Gd4Mo4O11 [Pbam] by r2SCAN => calculated energy gap 0.30 eV
monoclinic ordered Mg0.25Cd0.25Zn0.5O [Pm], (110) surface by r2SCAN => surface formation energy 1.05 J/m^2
CaIn2F8 [C2/m] by a hybrid's calculation of manganese's light (HSE06 ΔSCF on r2SCAN+U's structure, scaled to measurement) => Mn²⁺ photoluminescence (PL) energy 2.3 eV
Nb8Fe [Fmmm] by r2SCAN => mean energy for a set of vacant lattice sites 2.35 eV
RbGdCdSe3 [Cmcm] by r2SCAN+rVV10 => formation enthalpy -1.56 eV per atom
tetragonal Al1 Fe1 Mn1 [P4/nmm], (001) surface by r2SCAN (remark: on the Fe side of (001), next to Fe, at a higher saddle than the lowest, with the bond at 1.83 Å) => energy of the N2 dissociation transition state with the r2SCAN functional 0.751 eV
Ta5Se2 [I4/mmm] by optB86b-vdW => formation enthalpy -0.40 eV per atom
tetragonal Cd8 P32 Si16 Ta1 Zn7 [I-4] by r2SCAN => net magnetization 0.05 μ_B/atom
tetragonal Ru2 Ta1 Zr1 [P4/mmm] by r2SCAN => formation enthalpy -0.53 eV per atom
monoclinic Co3 Ir5 [C2/c], single lithium impurity atom by r2SCAN => Li solution enthalpy -0.15 eV, lithium solution energy E_sol at saturation 0.64 eV, lattice volume change per dissolved lithium atom -3.1 Å³
monoclinic Al18 Mn8 Ni9 Sb1 [C2/m] by r2SCAN => mass per unit volume 5.51 g/cm³, formation energy ΔEcp relative to the most competing phases 81 meV/atom, cohesive energy per atom 4.17 eV per atom, electronic DOS g(EF) 0.42 per eV per atom
K3AsSe3 [P213], neutral As vacancy, As-rich by r2SCAN+rVV10 => formation energy E_f 2.28 eV
cubic Ni1 Pb1 Zr1 [F-43m] by r2SCAN+rVV10 => mass per unit volume 10.08 g/cm³, formation energy ΔEcp relative to the most competing phases -116 meV/atom, cohesive energy per atom 5.17 eV per atom
Ga2SiS [P-4m2] by HSE06 => calculated energy gap 1.01 eV
trigonal Bi2 Mg4 O9 [P3c1] by HSE06 => average volume per atom 11.4 Å³ per atom
orthorhombic Cd3 O4 Sr1 [Cmmm] by r2SCAN => average volume per atom 13.9 Å³ per atom